First-principles data

When In5N4P [R3m] is calculated with r²SCAN, the lowest optical phonon at the zone centre (negative if imaginary) is 39.17 cm⁻¹. We ran r2SCAN+D3(BJ)-ATM on Cs3H2F [Fmmm] and found that its mean electronic relative permittivity is 2.733 and its long-wavelength refractive index (mean over directions) is 1.653. We ran HSE06+D3(BJ) on Ta2Se [P4/nmm] (+2% biaxial strain in the (001) plane) and found that its lowest optical phonon at the zone centre (negative if imaginary) is 57.56 cm⁻¹. We ran DD-r2SCANH on BeZnS2 [I-42d] and found that its computed band gap is 4.62 eV. When Sc4GaN5 [I4/m] is calculated with PBEsol, the static dielectric constant is 64.6. We ran PBEsol on LaScGa4 [P6/mmm] and found that its bulk modulus is 81 GPa. We ran PET-OMat-S+D3(BJ) (machine-learned potential) on Cd2ZnSeTe2 [I-4m2] and found that its lowest optical phonon at the zone centre (negative if imaginary) is 35.58 cm⁻¹. When fluorite CdF2 [Fm-3m] (-2.25% uniaxial strain along [111], other dimensions held) is calculated with PBEsol, the computed band gap is 3.00 eV. Experimentally, unstrained CdF2 (cubic fluorite, Fm-3m) has a band gap of 8.0 eV. We ran PBEsol on otavite (CdCO3) [R-3c] (at 3 GPa) (remark: without LO-TO splitting) and found that its highest zone-center phonon frequency is 1408 cm⁻¹. Experimentally, CdCO3 (R-3c) at ambient pressure has a highest zone-centre phonon of 1393 cm⁻¹ (powder, Raman at ambient conditions). We ran HSE06 on InVO2 [R-3m] and found that its lowest optical phonon at the zone centre (negative if imaginary) is 68.79 cm⁻¹. We ran r2SCAN+D3(BJ)-ATM on CsICl6 [R-3m] and found that its volume is 31.7 Å³ per atom. When Be2Zn3CdS4Te2 [P1] is calculated with HSE06, the mean electron effective mass is 0.20 electron masses.